DFT results

Task: estimate the hybrid DFT (HSE06) result for RbKCuP [P21/m].
Answer: volume 28.1 Å^3/atom

Task: estimate the DFT (r2SCAN) result for Sc2NiGaO6 [R3].
Answer: volume 10.5 Å^3/atom

Task: estimate the DFT (r2SCAN) result for Fe6PtNi [P4/mmm] (P4/mmm order with 33% unlike pairs) (remark: doubtful: it relaxed to a cell whose proportions differ from the given one's by over 8%).
Answer: volume 12.3 Å^3/atom

Task: estimate the DFT-PBEsol result for bismuth sulfide [P21/m].
Answer: volume 28.1 Å^3/atom
When Bi2S3 (Pnma) is measured, the volume is 25.35 Å³/atom (diffraction).

Q: What does DFT (r2SCAN) give for Ga5Al3As8 [R3m] (R3m order with 38% unlike pairs)?
A: The volume is 22.8 Å^3/atom.

Task: estimate the PET-OMat-S (machine-learned potential) result for Sc2GeSe4 [C2/m].
Answer: volume 25.0 Å^3/atom

Task: estimate the DFT-PBEsol result for FeZn2Al6 [P-62m] (+0.5% biaxial strain in the (0001) plane).
Answer: volume 14.8 Å^3/atom

Q: What does DFT-PBEsol give for CaLaAg2Pb2 [P-3m1]?
A: The volume is 25.5 Å^3/atom.

Q: What does DFT-PBEsol give for BaLa2Co [R-3m]?
A: The volume is 34.7 Å^3/atom.

Q: What does AM05 give for Ca4AgPd3Zn2 [C2]?
A: The volume is 21.2 Å^3/atom.

Q: What does hybrid DFT (HSE06) give for CSi5 [R32] (+0.5% biaxial strain in the (0001) plane)?
A: The volume is 16.2 Å^3/atom.

Task: estimate the DFT-PBEsol result for Y4Si5Ge [C2/m] (-0.5% uniaxial strain along [001]).
Answer: volume 19.5 Å^3/atom

Q: What does PET-OMat-S (machine-learned potential) give for TiCoSn [P-62m]?
A: The volume is 15.9 Å^3/atom.
When TiCoSn (F-43m) is measured, the volume is 17.97 Å³/atom (diffraction).

Q: What does PET-OMat-S (machine-learned potential) give for YCuZnGe2 [I4mm]?
A: The volume is 18.4 Å^3/atom.

Q: What does DFT-PBEsol give for CuZnO2 [P3m1] (-1% uniaxial strain along [1-100])?
A: The volume is 11.5 Å^3/atom.

Q: What does DFT-PBEsol give for Mn2Ga3 [P-3m1] (-3.6% biaxial strain in the (0001) plane)?
A: The volume is 13.5 Å^3/atom.